First-principles data

## CdPbSeTe [P3m1], P = 1.5 GPa
r2SCAN+D3(BJ) results
lowest zone-center optical phonon frequency (negative if imaginary): 13.29 cm-1

## ScSi₂ [P6/mmm]
MACE-MPA-0 (machine-learned potential) results
cell volume per atom: 16.9 Å^3/atom
measured: volume 14.97 Å³/atom (diffraction)

## BaCu2As2 [P4/mmm]
rSCAN results
density of electronic states g(E) within roughly 0.2 eV on either side of the Fermi level: 0.384 states/eV per atom

## IrPt2Ni [Pmmm]
PBEsol+DMFT results
largest local d moment surviving at long times in the paramagnet: 0.262 Bohr magnetons
max. d-shell μ_inst: 1.053 Bohr magnetons
ratio of the quasiparticle effective mass to the band mass: 1.325

## TaTiW₂ [Fm3̄m]
SevenNet-0 (machine-learned potential) results
polycrystalline longitudinal elastic wave velocity vl: 4.178 km s⁻¹
S-wave velocity of the polycrystalline material: 1.583 km s⁻¹
Debye temperature from elastic constants: 210.1 K

## Au₂Bi₂O₂SSe [P4mm]
HISS+SOC results
theoretical E_gap: 0.81 eV

## Al₃NP₂ [P4̄m2], -1.5% strain applied along the [001] axis
PBEsol+D3 results
theoretical direct band gap: 0.444 eV

## BaYCuS₃ [Cmcm], applied [001]–[010] shear of +3.38%
r2SCAN results
average nearest-neighbor distance: 2.538 angstrom
min. Cu–1NN distance: 2.325 angstrom
maximum first-shell Cu–neighbour separation r_max: 2.399 angstrom

## Ca2AsCl [P4/mmm]
PET-MAD-S 1.6 (machine-learned potential) results
VRH shear modulus G: 33.74 GPa
aggregate Young's modulus Y (VRH): 80.49 GPa
elastic stiffness coefficient c11: 78.26 GPa
elastic stiffness coefficient c12: 26.74 GPa
elastic stiffness coefficient c13: 10.48 GPa
elastic stiffness coefficient c33: 149.4 GPa

## Sc₃InAlN₅ [Imm2]
r2SCAN+SOC results
remark: doubtful
me*: 0.63 m0

## K2ZnGeCl6 [R3], -1.5% biaxial strain in the (10-10) plane
B3LYP results
lowest zone-center optical phonon frequency (negative if imaginary): 35.74 cm-1

## AlB [R3̄m]
HSE06 results
cell volume per atom: 10.6 Å^3/atom

## CaIr₂SiGe [I4mm], +2% equibiaxial strain in (100)
WC results
density of electronic states g(E) within roughly 0.2 eV on either side of the Fermi level: 0.290 states/eV per atom
strain-induced change in total energy: 10.04 meV atom⁻¹
average in-plane stress (σxx + σyy)/2 (tensile > 0): 4.642 GPa

## CaMgTe₂ [R3̄m], -3.6% equibiaxial strain in (0001)
ωB97X results
theoretical direct band gap: 7.450 eV

## Rb₂PdSSe [Imm2]
r2SCAN0 results
theoretical direct band gap: 3.534 eV

## K₃Sc₃TeSe₅ [Cm]
PBEsol results
mean electronic dielectric constant ε∞: 7.049
directionally averaged long-wavelength refractive index: 2.655

## Sc₃Pd₂Ni [P4/mmm]
PBEsol results
remark: without LO-TO splitting
highest phonon wavenumber at q = 0 (without LO–TO splitting): 264 cm-1

## V4Cr [I4/m]
r2SCAN results
density of electronic states g(E) within roughly 0.2 eV on either side of the Fermi level: 1.346 states/eV per atom

## Ta₄MoPd [P4/mmm]
EAM (force field) results
bulk modulus B0: 195 GPa

## CoSi2 [I4/mcm], at 4.5 GPa
optB88-vdW results
density of electronic states g(E) within roughly 0.2 eV on either side of the Fermi level: 0.342 states/eV per atom

## alpha-Al, -3.6% strain applied along the [111] axis
MEAM (force field) results
strain-induced change in total energy: 5.739 meV atom⁻¹
σ (uniaxial, tension positive): -3.035 GPa

## TiZrGe [P4/nmm]
PBEsol results
VRH shear modulus G: 41.41 GPa
aggregate Young's modulus Y (VRH): 111.4 GPa
elastic stiffness coefficient c11: 139.6 GPa
elastic stiffness coefficient c12: 123.6 GPa
elastic stiffness coefficient c13: 72.06 GPa
elastic stiffness coefficient c33: 278.6 GPa

## TiRu2NiAl2 [Cmmm], on the lattice of TiRu2RhAl2
PET-OMat-S (machine-learned potential) results
lowest zone-center optical phonon frequency (negative if imaginary): 144.4 cm-1

## ZrIr₂Zn [P4/mmm], +1.5% (110) biaxial strain, out-of-plane dimension fixed
r2SCAN+SOC results
density of electronic states g(E) within roughly 0.2 eV on either side of the Fermi level: 0.226 states/eV per atom
Fermi-surface average of vF: 5.418 10⁵ m/s
strain-induced change in total energy: 10.72 meV atom⁻¹
average in-plane stress (σxx + σyy)/2 (tensile > 0): 7.173 GPa